{"compound": "HgNaSbSe4", "space_group": "I-4", "system": "lattice fixed to that of NaHgSbS4", "method": "DFT (PBEsol)", "remark": "without LO-TO splitting", "highest zone-center phonon frequency [cm-1]": 251}
{"compound": "zinc germanium phosphide", "space_group": "I-42d", "system": "lattice fixed to that of ZnGeAs2", "method": "DFT (PBEsol)", "remark": "without LO-TO splitting", "highest zone-center phonon frequency [cm-1]": 325, "measured": "unstrained ZnGeP2 (I-42d): highest zone-centre phonon = 399 cm⁻¹ (optical phonon spectroscopy)"}
{"compound": "GeIn2S", "space_group": "R-3m", "method": "DFT (PBEsol)", "remark": "without LO-TO splitting", "highest zone-center phonon frequency [cm-1]": 161}
{"compound": "Cu2GeSTe2", "space_group": "Imm2", "system": "+3% uniaxial strain along [001]", "method": "DFT (PBEsol)", "remark": "without LO-TO splitting", "highest zone-center phonon frequency [cm-1]": 296}
{"compound": "cinnabar-type HgSe", "space_group": "P3221", "system": "+3% biaxial strain in the (11-20) plane, other dimensions held", "method": "r²SCAN+D3(BJ)", "remark": "without LO-TO splitting", "highest zone-center phonon frequency [cm-1]": 227, "measured": "unstrained HgSe (F-43m): highest zone-centre phonon = 133 cm⁻¹ (90 K, Raman scattering)"}
{"compound": "PtAg3", "space_group": "Pm-3m", "system": "+2% uniaxial strain along [111]", "method": "HSE06 hybrid DFT", "remark": "doubtful: differences from other cells or methods may come from unequal k-meshes, smearings or other settings; without LO-TO splitting", "highest zone-center phonon frequency [cm-1]": 172}
{"compound": "Cu3Sn", "space_group": "P63/mmc", "system": "-2% (0001) biaxial strain", "method": "DFT (PBEsol)", "remark": "without LO-TO splitting", "highest zone-center phonon frequency [cm-1]": 222}
{"compound": "SrSc3Zn2", "space_group": "P4/mmm", "method": "PET-OMAD-S (machine-learned potential)", "remark": "without LO-TO splitting", "highest zone-center phonon frequency [cm-1]": 202}
{"compound": "Mg3S2Se4Zn3", "space_group": "Cm", "system": "lattice fixed to that of Cd3Zn3S2Se4", "method": "r2SCAN meta-GGA", "remark": "without LO-TO splitting", "highest zone-center phonon frequency [cm-1]": 328}
{"compound": "magnesium telluromolybdate", "space_group": "P312", "system": "lattice fixed to that of MgMnTeO6", "method": "HSE06 hybrid DFT", "remark": "without LO-TO splitting", "highest zone-center phonon frequency [cm-1]": 793}
{"compound": "Al3P2As", "space_group": "P3m1", "method": "PET-OMAD-S (machine-learned potential)", "remark": "without LO-TO splitting", "highest zone-center phonon frequency [cm-1]": 429}
{"compound": "γ-germanium nitride", "space_group": "Fd-3m", "system": "uniaxial strain ε = -1% along [001]", "method": "HSE06 hybrid DFT", "remark": "without LO-TO splitting", "highest zone-center phonon frequency [cm-1]": 882, "measured": "unstrained Ge3N4 (Fd-3m): highest zone-centre phonon = 856 cm⁻¹ (powder, Raman spectroscopy)"}
{"compound": "La2OTe2", "space_group": "Ibam", "method": "MACE-MPA-0 (machine-learned potential)", "remark": "without LO-TO splitting", "highest zone-center phonon frequency [cm-1]": 339}
{"compound": "magnesium boron nitride", "space_group": "P4/mmm", "method": "DFT-LDA", "remark": "without LO-TO splitting", "highest zone-center phonon frequency [cm-1]": 1774}
{"compound": "Ba2O6PdZr", "space_group": "Fm-3m", "method": "DFT (PBEsol)", "remark": "without LO-TO splitting", "highest zone-center phonon frequency [cm-1]": 755}
{"compound": "BaHfMgSe4", "space_group": "P4/nbm", "method": "r2SCAN meta-GGA", "remark": "without LO-TO splitting", "highest zone-center phonon frequency [cm-1]": 323}
{"compound": "TiMo2SiC4", "space_group": "P3m1", "method": "r2SCAN meta-GGA", "remark": "without LO-TO splitting", "highest zone-center phonon frequency [cm-1]": 771}
{"compound": "AsCu2PPt2S4", "space_group": "Cm", "method": "MACE-MPA-0 (machine-learned potential)", "remark": "without LO-TO splitting", "highest zone-center phonon frequency [cm-1]": 405}
{"compound": "Mn4ScTi", "space_group": "F-43m", "method": "DFT (PBEsol)", "remark": "without LO-TO splitting", "highest zone-center phonon frequency [cm-1]": 370}
{"compound": "diindium pentatelluride", "space_group": "C2/m", "system": "uniaxial strain ε = +1.5% along [010]", "method": "rVV10", "remark": "without LO-TO splitting", "highest zone-center phonon frequency [cm-1]": 182}
{"compound": "NiPtBr6", "space_group": "R-3", "method": "r2SCAN meta-GGA", "remark": "not the ground state; without LO-TO splitting", "highest zone-center phonon frequency [cm-1]": 215}
{"compound": "CrTiSi3C5", "space_group": "P3m1", "system": "+0.5% biaxial strain in the (0001) plane", "method": "r2SCAN meta-GGA", "remark": "without LO-TO splitting", "highest zone-center phonon frequency [cm-1]": 825}
{"compound": "CHfInTi2", "space_group": "P4/mmm", "method": "optB88-vdW", "remark": "without LO-TO splitting", "highest zone-center phonon frequency [cm-1]": 601}
{"compound": "IO6PtRb", "space_group": "P312", "method": "r2SCAN meta-GGA", "remark": "without LO-TO splitting", "highest zone-center phonon frequency [cm-1]": 666}